crystal	symmetry	case	method	remark	result	measured
Ba2CN2BrI	Cm, monoclinic	-	DFT-PBEsol	without LO-TO splitting	top optical phonon 1982 cm⁻¹	-
ScSbNi2O6	R3, rhombohedral	-	DFT-HSE06	not the ground state; without LO-TO splitting	top optical phonon 727 cm⁻¹	highest zone-centre phonon = 723 cm⁻¹ (polycrystal, unpolarised Raman)
intermetallic CoNi2Ga	P4/mmm, tetragonal	-3% uniaxial strain along [001]	MACE-MPA-0 (machine-learned potential)	-	volume 11 Å³ per atom	-
MgRuGa	Pmmm	+0.8% biaxial strain in the (100) plane	HISS	-	volume 18 Å³ per atom	-
ordered Ba0.25Sr0.5Ca0.25O	P4/mmm, tetragonal	-	DFT-PBEsol	-	calculated band gap 2.2 eV	-
Ca2HfNbN4	P2/m	-	MACE-MPA-0 (machine-learned potential)	-	shear modulus (Hill average) 116.6 GPa; Young's modulus (Hill average) 284.0 GPa; Poisson's ratio (Hill average) 0.217; longitudinal speed of sound in a polycrystal 6.979 km/s; transverse speed of sound in a polycrystal 4.194 km/s; elastic Debye temperature 591.0 K	-
PtTeSe	P3m1, trigonal	-	DFT-HSE06	-	density of states within about 0.2 eV of the Fermi level 0.206 states/eV per atom; mean Fermi velocity 4.531 10⁵ m/s	-
HfNbCu	P4/nmm	on the lattice of HfMoCu	AM05	-	density of states within about 0.2 eV of the Fermi level 0.746 states/eV per atom	-
intermetallic HfCuGa5	P4/mmm, tetragonal	-	PET-OMat-S (machine-learned potential)	-	lowest optical phonon at the zone centre (negative if imaginary) 73.69 cm⁻¹	-
GeTe2	Pbcn, orthorhombic	-	DFT-r2SCAN	-	volume 31 Å³ per atom	-
L21 Cu2ZnAl	Fm-3m, cubic	-	DFT-r2SCAN	-	volume 13 Å³ per atom	-
ordered In0.25Ga0.25Al0.5N	C2/m, monoclinic	at 7.5 GPa	GW (G0W0 from HSE06)	-	calculated smallest direct gap 4.024 eV	-
ordered LaMn2Al1.5Ga0.5C	I4mm, tetragonal	-	DFT-r2SCAN	-	volume 16 Å³ per atom	-
Ga2AlBP4	R3m	-	DFT-HSE06	-	volume 18 Å³ per atom	-
fcc Cu	-	-	DFT-PBEsol	-	density of states within about 0.2 eV of the Fermi level 0.299 states/eV per atom; mean Fermi velocity 10.86 10⁵ m/s; Drude plasma energy (mean over directions) 9.084 eV; resistivity times mean free path, ρλ (mean over directions) 6.513 10⁻¹⁶ Ω m²	plasma energy = 8.9 eV
intermetallic Au2AgNiIn2	C2, monoclinic	-	MACE-MPA-0 (machine-learned potential)	-	volume 19 Å³ per atom	-